We ran PET-OMAD-S (machine-learned potential) on Mg3SeTe2 (No. 156) and found that its volume per atom is 30.8 Å3/atom.
When W4Mo3N7 (P-6m2) (+2.4% biaxial strain in the (11-20) plane) is calculated with r²SCAN, the volume per atom is 10.6 Å3/atom.
When TiTaCSi (No. 160) is calculated with GGA-PBE, the volume per atom is 13.7 Å3/atom.
We ran r²SCAN on fcc copper and found that its volume per atom is 11.5 Å3/atom. As measured, it has a volume of 11.83 Å³/atom (diffraction).
When LaPbAlNbO6 (No. 216) (P = 10 GPa) is calculated with MACE-MPA-0 (machine-learned potential), the volume per atom is 11.9 Å3/atom.
When Ge5C3 (No. 6) (P = 3 GPa) is calculated with r²SCAN, the volume per atom is 13.5 Å3/atom.
When Ga4NPAs2 (No. 82) ((001) in-plane biaxial strain of -1%) is calculated with GFN1-xTB (tight binding), the volume per atom is 20.1 Å3/atom.
When α-GeTe (R3m) is calculated with DFT-LDA, the volume per atom is 25.6 Å3/atom. In experiments on GeTe (Fm-3m), the volume is 27.27 Å³/atom (diffraction).
When MgPb3O4 (I4mm) (+1.5% biaxial strain in the (001) plane) is calculated with DFT-LDA, the volume per atom is 18.1 Å3/atom.
When Ba2SmCu3O7 (Pmmm) is calculated with PET-OMat-S (machine-learned potential), the volume per atom is 13.9 Å3/atom. Measurements on Ba2SmCu3O7 (Pmmm) find a volume of 13.57 Å³/atom (diffraction).
We ran PET-MAD-S 1.6 (machine-learned potential) on KSr2AsCl2 (No. 187) and found that its volume per atom is 31.7 Å3/atom.
We ran GGA-PBEsol on ordered Zn0.2Hg0.8S (No. 119) and found that its volume per atom is 24.0 Å3/atom.
We ran PET-MAD-S 1.6 (machine-learned potential) on Ga2Al2NP3 (Cm) and found that its volume per atom is 17.5 Å3/atom.
When Ge5Sn (No. 119) is calculated with GFN1-xTB (tight binding), the volume per atom is 25.5 Å3/atom.
We ran GGA-PBEsol on BaPdCdCu (F-43m) and found that its volume per atom is 22.3 Å3/atom.
When TaNb2N3 (No. 187) ((0001) in-plane biaxial strain of -1.5%) is calculated with GGA-PBEsol, the volume per atom is 10.4 Å3/atom.